trigonal ZrHf2S2Se4 [P3m1] by r2SCAN+D3(BJ) -> heat of formation -1.67 eV atom⁻¹
α-Ga2O3 by PBE -> heat of formation -1.81 eV atom⁻¹ [observed: Ga2O3 (β, monoclinic, C2/m): formation enthalpy -1089.1 kJ/mol]
β-BiI by r2SCAN+D3(BJ) -> heat of formation -0.52 eV atom⁻¹ [observed: formation enthalpy -0.289 eV/atom (298 K)]
monoclinic Ga2AlIn3S3Se3 [Cm] by r2SCAN+D3(BJ)-ATM (remark: doubtful: it includes the strain energy of another functional's geometry) -> heat of formation -0.73 eV atom⁻¹
monoclinic ZnGeTe3 [Pm] by revTPSS (remark: doubtful: it includes the strain energy of another functional's geometry) -> heat of formation -0.07 eV atom⁻¹
monoclinic W5Ta [P2/m] by optB88-vdW (remark: doubtful: it includes the strain energy of another functional's geometry) -> heat of formation -0.04 eV atom⁻¹
lacunar spinel Ta4GaSe8 by MACE-MPA-0 (machine-learned potential) -> heat of formation -0.78 eV atom⁻¹
TaMoC2 [Imm2] by PET-OMAD-S (machine-learned potential) -> heat of formation -0.30 eV atom⁻¹
monoclinic ordered Sn0.5Si0.5O2 [C2] by PBE (remark: doubtful: it includes the strain energy of another functional's geometry) -> heat of formation -1.98 eV atom⁻¹
tetragonal ordered Mg0.2Zn0.8S [I-4] by PBE (remark: doubtful: it includes the strain energy of another functional's geometry) -> heat of formation -0.91 eV atom⁻¹
HfZr3TiN5 [Imm2] by PBEsol -> heat of formation -1.94 eV atom⁻¹
TaNb3V2N6 [P3m1] by r2SCAN -> heat of formation -1.32 eV atom⁻¹
cubic SnRbCsCl6 [F-43m] by PET-MAD-S 1.6+D3(BJ) (machine-learned potential) -> heat of formation -1.85 eV atom⁻¹
rutile SnO2 by revPBE (remark: doubtful: it includes the strain energy of another functional's geometry) -> heat of formation -1.47 eV atom⁻¹ [observed: formation enthalpy -577.63 kJ/mol (tetragonal, 298 K)]
Cs2SnI6 [Fm-3m] by TPSS (remark: doubtful: it includes the strain energy of another functional's geometry) -> heat of formation -1.03 eV atom⁻¹
tetragonal Ni3Co3Fe2 [P4mm] by PBEsol -> heat of formation -0.04 eV atom⁻¹
chalcostibite CuSbS2 by PW91 -> heat of formation -0.26 eV atom⁻¹ [observed: formation enthalpy -126.9 kJ/mol (powder, 298 K, EMF with a Cu+ solid electrolyte)]
Hf2ZrTi2N5 [Imm2] by PBE -> heat of formation -1.72 eV atom⁻¹
CdAgPO4 [Cmcm] by LDA -> heat of formation -1.68 eV atom⁻¹
monoclinic ordered Ge0.5Si0.5O2 [C2] by SevenNet-0 (machine-learned potential) -> heat of formation -2.17 eV atom⁻¹
rhombohedral Bi2Te3 [R-3m], two-dimensional (2D) nanosheet, 1 layer by PBE (remark: doubtful: it includes the strain energy of another functional's geometry) -> heat of formation -0.22 eV atom⁻¹
rhombohedral RuMgN2 [R3m] by PBEsol (remark: doubtful: it includes the strain energy of another functional's geometry) -> heat of formation -0.23 eV atom⁻¹
monoclinic Si3Ge2Sn [Cm] by rev-vdW-DF2 -> heat of formation 0.12 eV atom⁻¹
monoclinic Ge5Si7 [Cm] by PET-OMat-S (machine-learned potential) -> heat of formation 0.02 eV atom⁻¹
orthorhombic ordered W0.5Mo0.5Se2 [Pmma] by rev-vdW-DF2 -> heat of formation -0.59 eV atom⁻¹
monoclinic ordered Hf0.5Ti0.5S0.5Se1.5 [C2/m] by r2SCAN (remark: doubtful: it includes the strain energy of another functional's geometry) -> heat of formation -1.49 eV atom⁻¹
trigonal ordered CdTe0.125Se0.875 [P3m1] by PBE -> heat of formation -0.60 eV atom⁻¹
monoclinic Zn6Te2SSe3 [C2] by PET-OMAD-S+D3(BJ) (machine-learned potential) -> heat of formation -0.53 eV atom⁻¹
Ge2ScGaTe5 [P3m1] by r2SCAN (remark: doubtful: it includes the strain energy of another functional's geometry) -> heat of formation -0.43 eV atom⁻¹
tetragonal HfSrO3 [I4/mcm] by r2SCAN (remark: doubtful: it includes the strain energy of another functional's geometry) -> heat of formation -3.74 eV atom⁻¹ [observed: HfSrO3 (Pnma): formation enthalpy -1784 kJ/mol (298 K, Kubaschewski's thermochemical tables)]
orthorhombic WMo2NbSe8 [Pmm2] by rVV10 -> heat of formation -0.61 eV atom⁻¹
hexagonal Ta2Pt6Si [P-6] by PBE (remark: doubtful: it includes the strain energy of another functional's geometry) -> heat of formation -0.47 eV atom⁻¹